First-principles data

## tetragonal AlGaN4Sc2 (space group I-4, No. 82), +1.5% uniaxial strain along [110]
GW (G₀W₀@HSE06) results
calculated lowest direct bandgap: 4.442 eV

## NbMo2CrN4 (space group P3m1), on the lattice of HfMo2CrN4
DFT-PBEsol results
reflectance R at λ = 589 nm: 57.48 %
refractive index n (λ = 589 nm): 2.825
589 nm extinction coefficient: 3.456
refractive index n (λ = 193 nm): 2.334
193 nm extinction coefficient: 1.830

## hexagonal N2SiZn (space group P-6m2, No. 187)
DFT (LDA) results
formation energy from the elements: 0.0 eV per atom

## rhombohedral Al2Co3Se6 (space group R3, No. 146), spins parallel
DFT-PBEsol results
mean atomic volume: 21 A^3/atom

## chalcopyrite AgAlSe2, +1% uniaxial strain along [001]
HSE03 results
calculated lowest direct bandgap: 2.115 eV
median optical transition energy E_med: 6.260 eV
experiment: unstrained AgAlSe2 (I-42d): band gap = 2.7 eV (powder, diffuse reflectance)

## monoclinic Ba2BiHg2OP (space group Cm, No. 8)
DFT-r2SCAN results
remark: doubtful: the cells may differ in a second way, such as a distortion that only some of them made, so their differences needn't come from the stated change
formation energy from the elements: -1.1 eV per atom

## trigonal BaIO6Tl (space group P312, No. 149)
DFT-HSE06 results
formation energy from the elements: -1.1 eV per atom

## orthorhombic AlCo2Cu2Ir (space group Imm2, No. 44)
DFT-PBEsol results
min. optical phonon freq. at Γ (imag. as negative): -128.3 cm-1

## orthorhombic B4UW (space group Cmmm, No. 65), +2% biaxial strain in the (001) plane
DFT-HSE06 results
remark: doubtful
net magnetic moment μ: 0.3 μB/atom

## cubic NiW3 (space group Pm-3n, No. 223)
AM05 results
N(E) within ~0.2 eV of E_F: 1.041 states/eV per atom

## monoclinic Bi2O4Zn (space group C2/m, No. 12)
DFT-PBEsol results
remark: doubtful
effective mass of electrons: 0.85 m0

## chalcopyrite GeP2Zn, -0.5% biaxial strain in the (110) plane
revM06 results
calculated lowest direct bandgap: 3.251 eV
experiment: unstrained GeP2Zn (I-42d): smallest direct gap = 2.34 eV (300 K, reflectance spectra)

## monoclinic GeMnO4 (space group C2/m, No. 12)
DFT-PBEsol results
net magnetic moment μ: 0.5 μB/atom

## monoclinic FeTe3 (space group P21/m, No. 11)
MS-PBEl results
remark: doubtful: it includes the strain energy of another functional's geometry
formation energy from the elements: 0.0 eV per atom

## hexagonal B2Ir3U (space group P6/mmm, No. 191)
DFT-PBEsol results
mean atomic volume: 13 A^3/atom
experiment: volume = 13.24 Å³/atom (diffraction)

## SnTiF6 (space group Fm-3m)
SevenNet-0 (machine-learned potential) results
bulk modulus B_0: 44 GPa